Calculated properties

formula & space group & system & lab value & method & remark & result \\
\hline
Zn3STe2 & C222 & -1.2% biaxial strain in the (001) plane & - & PBEsol & - & distance from zinc to the furthest atom in its first coordination sphere 2.605 Å; strain perpendicular to the (001) plane 1.366 % \\
Fe$_2$CoNi$_2$ intermetallic & R$\bar{3}$m & - & - & MACE-MPA-0 (machine-learned potential) & - & bulk modulus 166 GPa \\
calcium nickel rhenium selenide (Ca$_3$NiReSe$_7$) & I4mm & at 1.5 gigapascals & - & PBE & - & computed energy band gap 0.0 eV \\
K & Im$\bar{3}$m & - & band gap 0 eV (bcc, a metal, no gap) & WC & - & computed energy band gap 0.0 eV \\
Lu$_4$IrAuAg$_2$ intermetallic & R$\bar{3}$m & - & - & PET-OMAD-S (machine-learned potential) & - & G$_{Hill}$ 35.94 GPa; E$_{Hill}$ 96.31 GPa; single-crystal elastic constant C11 152.1 GPa; single-crystal elastic constant C12 78.05 GPa; single-crystal elastic constant C13 70.31 GPa; single-crystal elastic constant C33 161.8 GPa \\
SnSiO$_4$ & P2 & +1.6% isotropic strain within the (100) plane & - & PBE & - & computed energy band gap 2.0 eV \\
GeSi$_3$ & P3m1 & at 0.5 gigapascals & Si0.75Ge0.25 (diamond-type random alloy, Fd-3m): highest zone-centre phonon 502 cm⁻¹ (film, 300 K, Raman scattering) & revPBE & without LO-TO splitting & highest phonon wavenumber at q = 0 (without LO–TO splitting) 479 cm^-1 \\
HgMgS2 & Cm & - & - & PET-OMAD-S (machine-learned potential) & - & cell volume per atom 24 A^3/atom \\
InAlN2 & P3m1 & +2% biaxial strain in the (0001) plane, other dimensions held & Al0.5In0.5N (alloy, wurtzite, P63mc): optical gap 2.56 eV (film, sputtered on sapphire, degenerate n-type 10^20-10^21 cm-3, Burstein-Moss shifted) & GW (G0W0 from PBE) & - & computed minimum direct energy gap 1.610 eV \\
lead hafnium titanium oxide (Pb$_2$HfTiO$_6$) & P4mm & - & - & PBE & - & ρ$_{calc}$ 8.747 g cm⁻³; average nearest-neighbor distance 2.058 Å; a-axis length 5.695 Å; lattice parameter c 4.312 Å; closest interatomic contact involving lead 2.544 Å \\
KInP$_2$S$_7$ & C2 & -0.75% isotropic strain within the (001) plane & - & PBEsol & - & reciprocal of the direction-averaged inverse hole effective mass 0.947 mₑ; E(ε) − E(0) 0.537 meV atom⁻¹; ⟨σ$_∥$⟩ (tension positive) -0.429 GPa \\
CaMg3H8 & Immm & at 6 GPa & - & GLLB-SC & - & reciprocal of the direction-averaged inverse hole effective mass 0.988 mₑ \\